Simulation summary

1. Y3CuSiS7 (P63), Se substituting for S (site 1 of 3), 1 in 28: DD-r²SCANH calculated widest band gap in the vicinity of the Fermi level 3.004 eV, calculated HOMO-LUMO gap 3.004 eV
2. CdReMn<sub>2</sub>Ge<sub>2</sub> (Cccm, #66): r2SCAN meta-GGA volume 18 Å³/atom
3. Y2MnAsO8 (100) (I-4m2), 7.1 Å film: HSE06 hybrid DFT ionization potential 7.7 eV
4. Ni<sub>4</sub>CaO<sub>8</sub> (R-3m, #166): r2SCAN meta-GGA largest on-site spin moment 1.686 μB
5. Co<sub>12</sub>Mo<sub>2</sub>WTi (P-6m2, #187), vanadium-for-molybdenum substitution, 1 of 6 replaced: r²SCAN+SOC mean density of states in a window of roughly ±0.4 eV centred on E<sub>F</sub> 0.851 states/eV per atom
6. PdTiGe (P-6m2, #187), (11-20) surface, 6.4 Å thick film: DFT (PBEsol) surface energy 1.9 J/m2
7. Nb2CuZn3 (P63/mmc), (10-10) surface, 13.0 Å film: HSE06 hybrid DFT (remark: doubtful: it includes the strain energy of another functional's geometry) surface energy 1.8 J/m2
8. Rh<sub>3</sub>Ta (P6<sub>3</sub>/mmc, #194): r²SCAN+SOC formation enthalpy -0.6 eV/atom
9. PtCo<sub>2</sub> (Pnma, #62): r2SCAN meta-GGA net magnetization 1.4 μB per atom
10. CuRbTe<sub>3</sub> (C2/c, #15): HSE06 hybrid DFT (remark: doubtful: it includes the strain energy of another functional's geometry) formation enthalpy -0.4 eV/atom
11. Hf<sub>4</sub>C<sub>2</sub>SiGe (P-6m2, #187): rMS-RPBEl mean density of states in a window of roughly ±0.2 eV centred on E<sub>F</sub> 0.319 states/eV per atom
12. NbTi<sub>2</sub>Zr<sub>2</sub>N<sub>5</sub> (R3m, #160), neutral v<sub>Zr</sub> (site 2 of 2), supercell size: 40 atoms: HSE06 hybrid DFT (remark: doubtful: the cells may differ in a second way, such as a distortion that only some of them made, so their differences needn't come from the stated change) mean density of states in a window of roughly ±0.4 eV centred on E<sub>F</sub> 0.273 states/eV per atom
13. NpCo2Si2 (I4/mmm), As substituting for Si, 1 in 10: PBEsol+SOC (remark: not the ground state) mean density of states in a window of roughly ±0.4 eV centred on E<sub>F</sub> 1.520 states/eV per atom, net magnetic moment of the simulation cell (spin only) 16.59 μB, largest on-site spin moment 2.858 μB, largest absolute orbital contribution to an atom's magnetic moment 2.848 μB
14. NiPd<sub>3</sub>S<sub>4</sub> (P4<sub>2</sub>/m, #84), neutral v<sub>Ni</sub>, vs. pure elements, 32 atoms/cell: HSE06 hybrid DFT (remark: doubtful: it includes the strain energy of another functional's geometry) energy of formation 3.9 eV
15. In<sub>3</sub>AgSb<sub>2</sub>Te<sub>2</sub> (P-4m2, #115), neutral Sb<sub>Ag</sub>, vs. pure elements, 32 atoms/cell: DFT (PBEsol) energy of formation 1.8 eV
16. MgTiAuAg (F-43m): r2SCAN meta-GGA mean density of states in a window of roughly ±0.4 eV centred on E<sub>F</sub> 0.575 states/eV per atom
17. GaInSeTe (P3m1, #156): rVV10 (remark: doubtful: it relaxed to a cell whose proportions differ from the given one's by over 8%; without LO-TO splitting) ω<sub>max</sub>(Γ) 226 cm-1
18. Nb<sub>2</sub>Se (C2/m, #12): MACE-MPA-0 (machine-learned potential) volume 19 Å³/atom; vs measured: volume = 18.51 Å³/atom (diffraction)
19. Cs2VCl4Br2 (I4/mmm), Sr substituting for Cs, 1 in 8: DFT (PBEsol) mean density of states in a window of roughly ±0.4 eV centred on E<sub>F</sub> 0.445 states/eV per atom, spin polarization around the Fermi energy 99.61 %, net magnetic moment of the simulation cell (spin only) 5 μB, largest on-site spin moment 1.276 μB
20. GaIn<sub>5</sub>P<sub>5</sub>As (Pmm2, #25), neutral v<sub>In</sub> (site 5 of 5), vs. pure elements, 24 atoms/cell: r²SCAN+rVV10 (remark: doubtful: it includes the strain energy of another functional's geometry) energy of formation 4.0 eV
21. Ti3NSe (Cmcm): SevenNet-0 (machine-learned potential) volume 14 Å³/atom
22. Y3PtAl3Si2 (P-62m): DFT (PBEsol) bulk modulus K 107 GPa
23. In8P7Sb (R3m): r2SCAN meta-GGA a 4.230 Å, unit-cell edge length c 83.16 Å
24. Nb3WVC5 (R3m), neutral Nb vacancy (site 2 of 3), 40-atom cell, from the pure elements: PET-MAD-S 1.6 (machine-learned potential) energy of formation 4.2 eV
25. GaZnPdSr (R3m, #160), Hf<sub>Sr</sub>, 1 of 8 replaced: HISS mean density of states in a window of roughly ±0.4 eV centred on E<sub>F</sub> 0.331 states/eV per atom
26. In<sub>4</sub>CuPd<sub>2</sub> (R-3m, #166), neutral v<sub>In</sub> (6-fold site), supercell size: 28 atoms: DFT (PBEsol) mean density of states in a window of roughly ±0.4 eV centred on E<sub>F</sub> 0.452 states/eV per atom
27. SrIn4Ga3 (P4/mmm), neutral H interstitial, 32-atom cell: r2SCAN meta-GGA largest host-atom relaxation distance 0.457 Å
28. RuTi<sub>3</sub>Zr<sub>2</sub>N<sub>6</sub> (C2/m, #12), (010) surface, 9.2 Å thick film: DFT (PBEsol) surface energy 2.5 J/m2
29. PbBa<sub>2</sub>Br<sub>3</sub>I<sub>3</sub> (P-62m, #189): DFT-LDA (remark: doubtful: it includes the strain energy of another functional's geometry) formation enthalpy -2.0 eV/atom
30. V<sub>3</sub>K<sub>2</sub>RbCl<sub>18</sub> (Imm2, #44): r2SCAN meta-GGA (remark: doubtful) m<sub>e</sub>* 1.84 m₀
31. AuMnSe<sub>4</sub> (P2/m, #10): PBEsol+DMFT largest long-lived d-shell local moment in the paramagnetic state 2.448 μB, max. instantaneous d moment 2.837 μB
32. CuBC<sub>4</sub>N<sub>4</sub> (P-43m, #215), Se<sub>N</sub>, dopant: Se, 25%: r2SCAN meta-GGA (remark: doubtful: the cells may differ in a second way, such as a distortion that only some of them made, so their differences needn't come from the stated change) calculated widest band gap in the vicinity of the Fermi level 1.699 eV, calculated HOMO-LUMO gap 0.000 eV